First-principles data

Formula, Space group, Case, expt., Theory, Energy of formation [eV/atom]
PbZr(BO3)2, R-3, -, -, r²SCAN, -2.70
Ni3Hg2S2, R-3m, -, -, r²SCAN, -0.29
MgBC, P6_3/mmc, -, -, r²SCAN, 0.01
AcBiTe, P2_1/m, -, -, r2SCAN+rVV10, -1.46
NbPO5, P1, no spin, -, r²SCAN, -2.65
KInSnTe4, Immm, -, -, r2SCAN+rVV10, -0.39
Ba3WO3N2, I4cm, -, -, r2SCAN+rVV10, -2.22
Na4Li2PbO5, I4mm, -, -, r2SCAN+rVV10, -1.61
cubic BaTiO3, Pm-3m, -, "BaTiO3 (P4mm): formation enthalpy = -1660 kJ/mol (298 K, Barin's thermochemical tables)", r²SCAN, -3.40
ZnPt(CN)4, Pccm, -, -, r²SCAN, 0.09
Ti6RuAs, Pm-3, -, -, r²SCAN, -0.43
Tl3ScCl6, P2_1/c, -, -, r²SCAN, -1.72
NaGaI4, Pmn2_1, -, -, r2SCAN+rVV10, -0.85
AlPBr4Cl4, P-43m, -, -, r2SCAN+D4, -0.96
CoPd, P4/mmm, -, -, r²SCAN, 0.06
LiLu(CN2)2, C2/m, -, -, r²SCAN, -0.86